According to r2SCAN+rVV10, InLiS5Zn3 [No. 82] has a calculated minimum vertical gap between the valence and conduction bands of 2.31 eV.
At the HSE level, BiSb3Te6 [No. 166] shows a calculated minimum vertical gap between the valence and conduction bands of 0.57 eV and a calculated band gap including spin-orbit coupling of 0.06 eV. In the lab, BiSb3Te6 (alloy, R-3m) shows a band gap of 0.17 eV (FTIR absorption edge).
At the HSE level, Al16Gd12Hf3O48 [No. 148] shows a calculated minimum vertical gap between the valence and conduction bands of 5.47 eV.
At the HSE level, AlHg2LiO4 [No. 13] shows a calculated minimum vertical gap between the valence and conduction bands of 3.64 eV.
According to HSE, Ag2S5 [No. 5] has a calculated minimum vertical gap between the valence and conduction bands of 2.17 eV and a calculated band gap including spin-orbit coupling of 1.51 eV.
At the HSE level, AlGa2GeN5Zn [No. 1] shows a calculated minimum vertical gap between the valence and conduction bands of 2.95 eV.
According to HSE, AgAlMg2Te4 [No. 121] has a calculated minimum vertical gap between the valence and conduction bands of 2.68 eV.
According to HSE, Lu2Mn3O6 [No. 2] has a calculated minimum vertical gap between the valence and conduction bands of 2.89 eV.
According to HSE, Si5C5H2 [No. 156] has a calculated minimum vertical gap between the valence and conduction bands of 4.36 eV.
At the HSE level, Al3LaO6 [No. 15] shows a calculated minimum vertical gap between the valence and conduction bands of 5.79 eV, a calculated band gap including spin-orbit coupling of 5.74 eV, a density of 4.01 g/cm^3 and an energy above the lowest-energy combination of other phases of 83 meV atom⁻¹.
At the HSEsol level, Al2C2Mg [No. 137] shows a calculated minimum vertical gap between the valence and conduction bands of 3.32 eV, a density of 2.68 g/cm^3 and an energy above the lowest-energy combination of other phases of 123 meV atom⁻¹.
According to HSE, AgO26P6Sr10 [No. 147] has a calculated minimum vertical gap between the valence and conduction bands of 1.46 eV.
At the r²SCAN level, ordered Mg0.5Cd0.5As2 [No. 14] shows a calculated minimum vertical gap between the valence and conduction bands of 0.38 eV.
According to HSE, CrGaO4 [No. 12] has a calculated minimum vertical gap between the valence and conduction bands of 3.11 eV.
At the HSE level, F6K3La [No. 206] shows a calculated minimum vertical gap between the valence and conduction bands of 8.10 eV.
At the HSE level, orthorhombic Cr2Mo3O12 [Pbcn] shows a calculated minimum vertical gap between the valence and conduction bands of 4.16 eV.
At the HSE level, MgN2W [No. 194] shows a calculated minimum vertical gap between the valence and conduction bands of 2.41 eV and a calculated band gap including spin-orbit coupling of 1.61 eV.
According to HSE, FO2Sb [No. 14] has a calculated minimum vertical gap between the valence and conduction bands of 3.32 eV and a calculated band gap including spin-orbit coupling of 3.30 eV.
According to HSE, MgHfSe3 [Fddd] has a calculated minimum vertical gap between the valence and conduction bands of 1.75 eV.
At the HSE level, ordered Hf1.5Zr1.5Mo2N3S4Br2F [No. 146] shows a calculated minimum vertical gap between the valence and conduction bands of 2.27 eV.
According to r²SCAN, AsB6P5 [No. 157] has a calculated minimum vertical gap between the valence and conduction bands of 1.26 eV.
According to HSE, AlFO3Sr2 [No. 129] has a calculated minimum vertical gap between the valence and conduction bands of 5.99 eV.
According to HSE, hexagonal indium(III) nitride has a calculated minimum vertical gap between the valence and conduction bands of 0.71 eV and a calculated band gap including spin-orbit coupling of 0.71 eV. Measurements on it find a band gap of 0.7 eV (wurtzite, 298 K, approximate) and a band gap of 0.7 eV (photoluminescence).
At the r²SCAN level, GeMo7Se39Ta13 [No. 6] shows a calculated minimum vertical gap between the valence and conduction bands of 0.17 eV.
According to HSE, BaCHF2 [P-3] has a calculated minimum vertical gap between the valence and conduction bands of 4.99 eV and a calculated band gap including spin-orbit coupling of 4.98 eV.
According to HSE, beryllium silicon nitride [No. 122] has a calculated minimum vertical gap between the valence and conduction bands of 6.64 eV and a density of 3.15 g/cm^3. As measured, BeSiN2 (wurtzite, P63mc) has a density of 3.24 g/cm³ (X-ray density).
According to HSE, ordered Sn0.125Ge0.875 [No. 215] has a calculated minimum vertical gap between the valence and conduction bands of 0.21 eV and a calculated band gap including spin-orbit coupling of 0.08 eV. As measured, Sn0.125Ge0.875 (alloy, Fd-3m) has a band gap of 0.49 eV (film, 4 K, photoluminescence peak).
According to r2SCAN+D4, Cl2Hg2O [No. 2] has a calculated minimum vertical gap between the valence and conduction bands of 1.81 eV.
According to HSE, delafossite copper(I) gallium oxide [No. 166] has a calculated minimum vertical gap between the valence and conduction bands of 3.88 eV and a calculated band gap including spin-orbit coupling of 2.49 eV. When CuGaO2 (R-3m) is measured, the band gap is 2.55 eV (powder, optical absorption). When CuGaO2 (Pna21) is measured, the band gap is 1.47 eV (powder, diffuse reflectance absorption edge).
According to HSE, ZnS [R3m] has a calculated minimum vertical gap between the valence and conduction bands of 3.38 eV. As measured, ZnS (zincblende, F-43m) has a band gap of 3.66 eV (300 K, direct).
At the r²SCAN level, rocksalt scandium mononitride [No. 225] shows a calculated minimum vertical gap between the valence and conduction bands of 1.29 eV. In experiments on it, the smallest direct gap is 2.1 eV (rock-salt).
At the HSE level, ordered GaTe0.5Se0.5 [No. 186] shows a calculated minimum vertical gap between the valence and conduction bands of 1.24 eV and a calculated band gap including spin-orbit coupling of 1.15 eV. As measured, GaTe0.5Se0.5 (alloy, monoclinic, C2/m) has a band gap of 1.8 eV (nanostructure, photoluminescence).